DFT results

We ran r2SCAN+rVV10 on the (110) surface of Ga2BiAs (I-42d) and found that its ionisation energy is 4.61 eV.
We ran HSE on Ag2ZnSiTe4 (I-4) and found that its calculated bandgap is 1.52 eV.
We ran r2SCAN+U on MnO6SbV (Pbcn) (remark: the magnetic order is undecided) and found that its maximum atomic magnetic moment μ_max is 4.14 μ_B, its magnetisation μ0M is 0.59 T and its magnetic energy difference ΔE = E_other − EFM (lowest-energy other order) is 0.0 meV per magnetic atom.
When MgO6Sb2 (P42/mnm) is calculated with HSE, the lattice thermal conductivity along the a axis at 300 K from the Boltzmann transport equation with HSE06 is 26.98 W/m-K, the lattice contribution to the thermal conductivity along b at 300 K (Boltzmann transport, HSE06 hybrid functional) is 26.98 W/m-K, the component of the lattice thermal conductivity tensor along c at 300 K (DFT-HSE06, BTE) is 32.16 W/m-K, the HSE06 BTE mean free path Λ50 at 50% thermal conductivity accumulation at 300 K is 105.1 nm, the Tr(κL)/3 of the isotope-pure crystal at 300 K from the phonon Boltzmann equation with HSE06 is 29.18 W/m-K and the 4ph share of the total scattering rate of heat-carrying phonons at 300 K (HSE06 phonon BTE) is 2.0 %.
We ran r2SCAN+rVV10 on ordered GaTe0.25Se0.75 (P63mc) and found that its net spin moment is 0.00 μB/atom.
We ran r²SCAN on MgZr4O9 (C2/m) and found that its formation energy per atom is -3.57 eV/atom.
We ran r²SCAN on ZrSi2-type Ge2Lu and found that its electrical resistivity at 300 K is 23.6 μΩ-cm.
When the (1 0 0) facet of GeLi2O4Rb2 (P-1) is calculated with r2SCAN+rVV10, the surface energy σ is 0.60 J m⁻².
We ran r²SCAN on OTlZr3 (Pm-3m) and found that its density ρ is 8.93 g/cm^3, its atomization energy per atom is 5.52 eV/atom and its DOS at the Fermi level is 0.884 per eV per atom.
When O14Ti11 (C2/m) is calculated with r²SCAN, the formation energy per atom is -2.96 eV/atom.
We ran r²SCAN on Ti2Mo4Si5 (Ibam) and found that its formation energy per atom is -0.57 eV/atom.
When ThGeO4 (I41/a) is calculated with r²SCAN, the density ρ is 7.99 g/cm^3, the formation energy with respect to competing phases is -8 meV per atom and the atomization energy per atom is 6.54 eV/atom. Measurements on it find a density of 8.05 g/cm³ (scheelite (α), X-ray density).
When AuNSr2 (Cmcm) is calculated with r²SCAN, the density ρ is 6.83 g/cm^3, the formation energy with respect to competing phases is 1 meV per atom, the atomization energy per atom is 3.69 eV/atom and the DOS at the Fermi level is 0.08 per eV per atom.
When FeOF (P42/m) is calculated with r2SCAN+U, at 300 K with vibrations, the finite-temperature volume V at 300 K (r²SCAN+U, vibrations included) is 11.05 Å³/atom.
We ran r²SCAN on the (1 0 0) facet of ordered HgGe0.5Si0.5P2 (I-4) and found that its surface energy σ is 0.76 J m⁻².
When Ruddlesden-Popper Sr2TiO4 (I4/mmm) is calculated with Boltzmann equation in the hybrid HSE06, the off-diagonal fraction κOD/κL at 300 K from phonon Boltzmann transport at the HSE06 level is 9.16 %, the max/min LTC anisotropy at 300 K (DFT-HSE06 + BTE) is 1.34, the HSE06 lattice thermal conductivity along the least conductive direction at 300 K is 4.67 W/m-K, the HSE06-BTE average phonon linewidth normalized by frequency at 300 K is 3.89 % and the average κL at 300 K (HSE06, BTE) is 5.73 W/m-K. Experimentally, Sr2TiO4 (I4/mmm) has a thermal conductivity of 2.9 W/(m K) (film, 200 nm, along c, 295 K, time-domain thermoreflectance).